compound  space group  system  experimental value  functional  remark  result
CdZnTe2  -  thin film exposing the (110) face, ~9 Å thick, outermost Te replaced by S  -  revPBE  -  ionization potential 5.40 eV
Ga8Se5S3  P3m1, trigonal  Zn replacing Ga (ZnGa) (site 7 of 8), 1/24 substitution  -  DFT (LDA)  doubtful  net spin moment of the cell 0.000 μB; largest spin moment on one atom 0.000 μB
TaWTiN3  P3  neutral W-on-Ta antisite, 36-atom cell, from the pure elements  -  DFT (PBEsol)  -  defect formation energy 1.59 eV
chalcopyrite CuAlS2 (110)  I-42d, tetragonal  3.8-Å-thick slab  -  DFT (PBEsol)  -  ionization potential 5.96 eV
MgZn2O3  P21  neutral O vacancy (site 3 of 3), 24-atom cell  -  DFT (PBEsol)  -  mean outward shift of the defect site's first shell of neighbours -0.183 Å; largest shift of a host atom 0.226 Å
Zn3TeO6  R3, rhombohedral  neutral Zn-site vacancy (VZn) (site 1 of 3), 40-atom host supercell  -  HSE06+D3(BJ)  -  calculated widest gap near the Fermi level 2.093 eV; calculated gap between filled and empty levels 0.522 eV; net spin moment of the cell 2 μB; largest spin moment on one atom 0.335 μB
Hf3ZrO8  I-42m, tetragonal  -  -  GW (G₀W₀@PBE)  -  calculated band gap 6.03 eV
Ru3Cu4Al3  Pm  Pd substituting for Cu (next to 2 Al, 5 Cu and 5 Ru), 25% Pd  -  MS2  -  density of states within about 0.4 eV of the Fermi level 0.607 states/eV per atom
Ti2CN  P4/mmm  Nb substituting for Ti (next to 2 C and 4 N), 1 in 16  -  DFT (PBE)  -  density of states within about 0.4 eV of the Fermi level 0.320 states/eV per atom
YSc3AlN5  Cm, monoclinic  -  -  DFT (PBEsol)  -  volume 11.3 Å³ per atom
LuAl3O6  R3, rhombohedral  Hg replacing Lu (HgLu), 1/4 substitution  -  DFT (r2SCAN)  -  calculated widest gap near the Fermi level 4.085 eV; calculated gap between filled and empty levels 0.000 eV
SnSSe  C2/m, monoclinic  -  SnSSe (alloy, P-3m1): band gap = 1.59 eV (nanostructure, diffuse reflectance)  PBEsol+D3(BJ)  -  calculated band gap 0.64 eV
GeSi5N8  I-4, tetragonal  Sb replacing Si (SbSi) (site 2 of 2), 1/10 substitution  -  DFT (LDA)  -  lattice constant a 6.548 Å; lattice constant c 6.661 Å; mean distance from the doped site to its 4 nearest neighbours 2.092 Å; change in volume per atom 4.790 %
HfNi2Si2  I4/mmm  (100) surface, 5.6 Å film  -  WC  -  density of states within about 0.2 eV of the Fermi level 0.742 states/eV per atom
NbS2  -  neutral Nb-site vacancy (VNb) in a sheet, 36-atom host supercell  -  DFT (PBE)  doubtful  density of states within about 0.4 eV of the Fermi level 0.641 states/eV per atom
LiBeIrCu  F-43m, cubic  Ni replacing Ir (NiIr), 25% Ni doping  -  DFT (PBEsol)  doubtful  density of states within about 0.4 eV of the Fermi level 0.293 states/eV per atom